Within PBE, E-phase TiNiSi is found to have a density of states within about 0.4 eV of the Fermi energy of 0.556 states/eV per atom.
orthorhombic Rh₂CdGe₃ (Fmm2) was studied in LDA, where its density of states within about 0.4 eV of the Fermi energy equals 0.445 states/eV per atom.
hexagonal TaMoS₄ (P6̄m2) was studied in PBEsol, where its density of states within about 0.4 eV of the Fermi energy equals 0.329 states/eV per atom.
Ge15P (Fmm2) (middle pair) was studied in PBEsol, where its density of states within about 0.4 eV of the Fermi energy equals 0.209 states/eV per atom.
The neutral point defect Vac(Se) (site 4 of 4) in trigonal TaSSe (P3m1) (36-atom cell) was studied in PBE+D3(BJ), where its density of states within about 0.4 eV of the Fermi energy equals 0.582 states/eV per atom.
The point defect Sb(Rh) in rutile rhodium(IV) oxide (1 in 8) was studied in PBE, where its density of states within about 0.4 eV of the Fermi energy equals 0.520 states/eV per atom.
Within PBEsol, Ba2TiNbO6 (P4/mmm) is found to have a density of states within about 0.4 eV of the Fermi energy of 0.206 states/eV per atom.
rhombohedral Ca₂Si₃C (R32) was studied in PBEsol, where its density of states within about 0.4 eV of the Fermi energy equals 0.299 states/eV per atom.
Within RPBE, the point defect As(Ge) (site 1 of 2) in monoclinic ordered Ge₀.₄Sn₀.₆ (C2/m) (1 in 12) is found to have a density of states within about 0.4 eV of the Fermi energy of 0.211 states/eV per atom.
triclinic MnSb₂Se₄ (P1̄) was studied in optB86b-vdW (remark: not the ground state), where its density of states within about 0.4 eV of the Fermi energy equals 0.113 states/eV per atom and its maximum spin magnetic moment on a single atom equals 4.204 μ_B.
The point defect Se(Sb) in hexagonal SrCuSb (P6₃/mmc) (1 in 8) was studied in PBE (remark: doubtful), where its density of states within about 0.4 eV of the Fermi energy equals 0.248 states/eV per atom.
Within PBE, PtInAl (I-4m2) (under +3.6% of biaxial strain in the (001) plane) is found to have a density of states within about 0.4 eV of the Fermi energy of 0.391 states/eV per atom.
Within LDA, Cl substituting for S in AgGaOS (Pmm2) (25% Cl) is found to have a density of states within about 0.4 eV of the Fermi energy of 0.137 states/eV per atom.
Within revPBE, the point defect Cu(Ni) in tetragonal IrNiAs (P4/nmm) (25% Cu) (remark: doubtful: the average over energy may be far from the value at the Fermi level itself, and can even change the other way) is found to have a density of states within about 0.4 eV of the Fermi energy of 0.351 states/eV per atom.
2H-barium cobaltate was studied in PBEsol, where its density of states within about 0.4 eV of the Fermi energy equals 0.446 states/eV per atom, its near-E_F spin polarization equals -72.46 % and its maximum spin magnetic moment on a single atom equals 0.776 μ_B. Experimentally, it has an ordered moment of 0.53 μB (hexagonal, chains of face-sharing CoO6 octahedra, for Co, neutron powder diffraction).
trigonal SrAl₂Si₂ (P3̄m1) was studied in r2SCAN, where its density of states within about 0.4 eV of the Fermi energy equals 0.101 states/eV per atom.